GdNi2B2C (I4/mmm): calculated and measured properties

### Net moment
| source | value | notes |
|---|---|---|
| expt. | 1.2 μB | saturation moment per atom, single crystal, in a saturating field, 1.5 K, extraction magnetometry |
| DFT-PBE | 1.171 μB/atom | calculated |
| DFT-r2SCAN | 1.213 μB/atom | calculated |
| PBEsol+SOC | 1.158 μB/atom | calculated |
| DFT-PBEsol | 1.167 μB/atom | calculated |
| rSCAN | 1.202 μB/atom | calculated |
| PBEsol+U | 1.19 μB/atom | calculated |
| DFT (LDA) | 1.159 μB/atom | calculated |
| DFT-HSE06 | 1.272 μB/atom | calculated |

### Lattice constant a
| source | value | notes |
|---|---|---|
| expt. | 3.575 Å | diffraction |
| expt. | 3.588 Å | 298 K |
| DFT-PBEsol | 3.542 Å | calculated |
| DFT-PBE | 3.593 Å | calculated |

### Lattice constant c
| source | value | notes |
|---|---|---|
| expt. | 10.392 Å | 298 K |
| DFT-PBEsol | 10.17 Å | calculated |
| DFT-PBE | 10.27 Å | calculated |